Within revPBE, a neutral In interstitial in rock-salt InN [Fm-3m] (32-atom cell, In-rich) (remark: doubtful: it includes the strain energy of another functional's geometry) is found to have a defect formation enthalpy ΔH_f of 11.14 eV.

Within r2SCAN+D3(BJ), orthorhombic TiOBr [Pmmn, No. 59] is found to have a length of lattice vector a of 3.363 Å, a lattice parameter b of 4.012 Å, a lattice parameter c of 7.930 Å, a D_calc of 4.463 g/cc, an average distance from each atom to its closest neighbor of 2.195 Å and an average interlayer spacing of 7.929 Å. Experimentally, it has a = 3.487, b = 3.787, c = 8.529 Å (diffraction, on the paper's own axes) and a density of 4.22 g/cm³ (293 K, pycnometry).

Within PBEsol, the As_Se defect in trigonal HfSe2 [P-3m1, No. 164] (under -0.5% of biaxial strain in the (0001) plane, 1 in 18) (remark: doubtful) is found to have a total magnetic moment per cell of 0.001 μB and a maximum spin magnetic moment on a single atom of 0.000 μB.

monoclinic KAuO2 [P21/c, No. 14] was studied in PBE, where its bulk modulus B equals 62 GPa.

cubic LiZnSb was studied in PBEsol+D3(BJ), where its direction-averaged hole mass m_h (harmonic mean) equals 0.124 mₑ.

Within PET-OMAD-S (machine-learned potential), HfTiN2 [Pmmn] is found to have an average volume per atom of 10.4 Å³ per atom.

The (110) surface of PdNiGeSi [Pmm2] (4.6 Å film) was studied in SevenNet-0 (machine-learned potential), where its γ_surf equals 0.55 J/m2.

Within LDA, a two-dimensional (2D) nanosheet of monoclinic WMoO6 [Pm, No. 6] (1 layer) (remark: doubtful) is found to have an electron affinity (EA) of 7.95 eV.

hexagonal CdPb(11-20) [P-6m2, No. 187] (5.1 Å film) was studied in WC (remark: doubtful), where its D(E) averaged from about 0.2 eV below to about 0.2 eV above E_F equals 0.514 states/eV per atom.

The Zr_Ti defect in tetragonal TiAu2 [I4/mmm, No. 139] (under -0.8% of biaxial strain in the (001) plane, 20% Zr) was studied in PBEsol, where its length of lattice vector a equals 3.386 Å, its lattice parameter c equals 8.638 Å, its average of the 10 shortest interatomic distances from the doping site equals 2.838 Å and its change in cell volume per atom equals 1.452 %.

monoclinic HfZrO4(010) [P21/m, No. 11] (5.4 Å film) was studied in PBE, where its average distance from each atom to its closest neighbor equals 2.061 Å, its distance between the top and bottom atomic planes of the slab equals 4.822 Å and its separation of the closest pair of atoms equals 1.996 Å.

Within LDA, orthorhombic Sc2InAlGaN5 [Imm2, No. 44] is found to have a conduction-band effective mass of 0.44 mₑ.

Within r2SCAN, orthorhombic Zn2CdS3(100) [Cmc21, No. 36] (17.8 Å film) is found to have a calculated lowest direct bandgap of 2.564 eV.

The (11-20) surface of CdHgZn2S4 [P3m1] (3.9 Å film) was studied in PET-OMAD-S (machine-learned potential), where its γ_surf equals 0.28 J/m2.

Within PBEsol, orthorhombic Ni2GeSi(110) [Pmm2, No. 25] (9.0 Å film) is found to have an average distance from each atom to its closest neighbor of 2.322 Å, a distance between the top and bottom atomic planes of the slab of 7.107 Å and a separation of the closest pair of atoms of 2.266 Å.

The Zn_Al defect (site 2 of 4) in monoclinic Al7P3As4 [C2, No. 5] (1 in 14) was studied in PET-OMat-S (machine-learned potential), where its substitution energy equals 1.05 eV.